Computed values

## Ga2AlN2P [#156], external pressure of 20 GPa
PET-OMat-S (machine-learned potential) results
volume per atom: 12 Å3/atom

## Ta3W [#71]
PET-OMat-S (machine-learned potential) results
volume per atom: 18 Å3/atom

## Ag2HgSiS4 [#31], -3% (001) biaxial strain
DFT (r2SCAN) results
volume per atom: 22 Å3/atom

## NiB4 [#166], -1.6% (0001) biaxial strain
OFR2 results
volume per atom: 7 Å3/atom

## Al5PSb4 [#160], +1.5% (0001) biaxial strain
DFT (r2SCAN) results
volume per atom: 28 Å3/atom

## Y2GaAlN4 [C2/m], -0.5% uniaxial strain along [010]
PET-OMAD-S (machine-learned potential) results
volume per atom: 11 Å3/atom

## MnFe6Ge [#187], +1.2% [11-20] uniaxial strain
SevenNet-0 (machine-learned potential) results
volume per atom: 12 Å3/atom

## perovskite KNiF3 [Pm-3m]
DFT (r2SCAN) results
volume per atom: 13 Å3/atom

## Ni2In [#63], +1.5% [100] uniaxial strain
PET-MAD-S 1.6 (machine-learned potential) results
volume per atom: 14 Å3/atom
expt.: unstrained Ni2In (P63/mmc): volume 12.97 Å³/atom (diffraction)

## In6GaAs6Sb [#160], +2.4% (0001) biaxial strain
DFT (r2SCAN) results
volume per atom: 30 Å3/atom

## germanium selenide [#194], -2.4% (10-10) biaxial strain
HISS results
volume per atom: 22 Å3/atom
expt.: unstrained GeSe (Pnma): volume 22.91 Å³/atom (diffraction)

## Au3Ag4 [#71]
SevenNet-l3i5 (machine-learned potential) results
volume per atom: 18 Å3/atom